{"formula": "hexagonal InSc₃", "xc": "r2SCAN+rVV10", "lattice parameter a [angstrom]": 6.379, "cell parameter along the c axis [angstrom]": 5.197, "experimental value": "a = 6.42, c = 5.18 Å (X-ray diffraction)"}
{"formula": "211 MAX phase AlTi₂C", "xc": "r2SCAN+D3", "net spin moment [μB/atom]": 0.00}
{"formula": "AlB2-type VB2", "sg": "P6/mmm", "xc": "HSE", "bulk elastic modulus [GPa]": 314, "experimental value": "bulk modulus 322 GPa"}
{"formula": "potassium tetrasilicate", "sg": "P6₃/m", "xc": "vdW-DF3-opt2", "lattice parameter a [angstrom]": 6.613, "cell parameter along the c axis [angstrom]": 9.582, "experimental value": "a = 6.612, c = 9.51 Å (diffraction)"}
{"formula": "SnCoTi", "sg": "F-43m", "xc": "rev-vdW-DF2", "site-resolved spin magnetic moment of Ti [μB]": 0.00, "site-resolved spin magnetic moment of Co [μB]": 0.00}
{"formula": "α-bismuth iron oxide", "xc": "HSEsol", "shear modulus of a randomly oriented polycrystal [GPa]": 44.3, "Young's modulus (isotropic average) [GPa]": 118, "Poisson coefficient ν in the isotropic approximation": 0.332, "elastic stiffness constant C11 [GPa]": 243, "elastic stiffness constant C12 [GPa]": 129, "elastic stiffness constant C13 [GPa]": 50.2, "experimental value": "C11 215 GPa (by acoustic pump-probe spectroscopy, on a single crystal)"}
{"formula": "hexagonal lanthanum sesquioxide", "xc": "r²SCAN", "shear modulus of a randomly oriented polycrystal [GPa]": 42.7, "Young's modulus (isotropic average) [GPa]": 115, "Poisson coefficient ν in the isotropic approximation": 0.343, "elastic stiffness constant C11 [GPa]": 212, "elastic stiffness constant C12 [GPa]": 127, "elastic stiffness constant C13 [GPa]": 85.1}
{"formula": "CrPdO₂ delafossite", "xc": "MS2", "site-resolved spin magnetic moment of Cr [μB]": 2.30, "experimental value": "ordered moment 2.2 μB (delafossite, single crystal, for Cr, 2 K, single-crystal neutron diffraction)"}